{"formula": "PtVGe", "sg": "P2₁/m", "xc": "MS-PBEl", "average volume per atom [Å3/atom]": 14.4}
{"formula": "Ba2CuOsO6", "sg": "I4/m", "case": "-3% biaxial strain in the (001) plane", "xc": "r2SCAN", "magnetic moment per atom [μB/atom]": 0.15}
{"formula": "SrLi₂GeSe₄", "sg": "I4̄2m", "case": "0.5 GPa", "xc": "PBEsol", "E_onset (α = 10 μm⁻¹) [eV]": 2.729, "reflectivity R(λ = 589 nm) [%]": 25.12, "refractive index n (λ = 589 nm)": 3.010, "imaginary part of the refractive index at 589 nm": 0.025, "refractive index n (λ = 193 nm)": 1.995, "imaginary part of the refractive index at 193 nm": 2.054}
{"formula": "Zn₄AuHf", "sg": "F4̄3m", "xc": "PET-MAD-S 1.6 (machine-learned potential)", "average volume per atom [Å3/atom]": 15.6}
{"formula": "IrKSe₂", "sg": "R3̄m", "xc": "SCAN", "hole effective mass mh* harmonically averaged over directions [m_e]": 0.841}
{"formula": "C₆H₁₆ClN", "sg": "P31c", "case": "1.5 GPa", "xc": "CHGNet 0.3.0+D3(BJ) (machine-learned potential)", "remark": "without LO-TO splitting", "maximum zone-center phonon frequency (no LO-TO splitting) [1/cm]": 2997}
{"formula": "Al₃HgIr₄", "sg": "P4/mmm", "xc": "MACE-MPA-0 (machine-learned potential)", "remark": "doubtful: it relaxed to a cell whose proportions differ from the given one's by over 8%; without LO-TO splitting", "maximum zone-center phonon frequency (no LO-TO splitting) [1/cm]": 336}
{"formula": "rock-salt yttrium monosulfide", "sg": "Fm3̄m", "measured": "volume 20.65 Å³/atom (diffraction)", "xc": "PBEsol", "average volume per atom [Å3/atom]": 20.3}
{"formula": "Pd₂LaGeSb", "sg": "P4/nmm", "xc": "MACE-MPA-0 (machine-learned potential)", "formation energy from the elements [eV atom⁻¹]": -0.91}
{"formula": "GaZnPdIr₂FeTi₂", "sg": "I2₁2₁2₁", "xc": "SevenNet-l3i5 (machine-learned potential)", "remark": "doubtful: it relaxed to a cell whose proportions differ from the given one's by over 8%", "average volume per atom [Å3/atom]": 14.2}
{"formula": "Al₂Ga₃InAs₂Sb₄", "sg": "P1", "case": "ε_[010] = -1%, uniaxial", "xc": "HSE12", "computed E_gap [eV]": 1.28}
{"formula": "α-Al₄SiC₄", "case": "ε_biax = -3% in the (0001) plane", "measured": "unstrained Al4SiC4 (P63mc): volume 11.20 Å³/atom (298 K, diffraction)", "xc": "r2SCAN", "average volume per atom [Å3/atom]": 10.6}
{"formula": "Pt₂Lu₂O₇", "sg": "Fd3̄m", "case": "ε_biax = -2.4% in the (111) plane", "xc": "HSE06", "E_onset (α = 10 μm⁻¹) [eV]": 4.487, "reflectivity R(λ = 589 nm) [%]": 17.75, "refractive index n (λ = 589 nm)": 2.456, "imaginary part of the refractive index at 589 nm": 0.000, "refractive index n (λ = 193 nm)": 2.047, "imaginary part of the refractive index at 193 nm": 1.493}
{"formula": "GeGa₂Se₄", "case": "sheet", "xc": "LDA", "remark": "doubtful", "work function φ [eV]": 5.40}
{"formula": "ordered PbNb₀.₅Ta₀.₅O₃", "sg": "P4/mmm", "case": "8 GPa", "xc": "HSE06", "electronic density of states near the Fermi level (within about 0.2 eV) [states/eV per atom]": 0.270}
{"formula": "V₂Sr₃Se₇", "sg": "I4/mmm", "xc": "GAM", "magnetic moment per atom [μB/atom]": 0.19}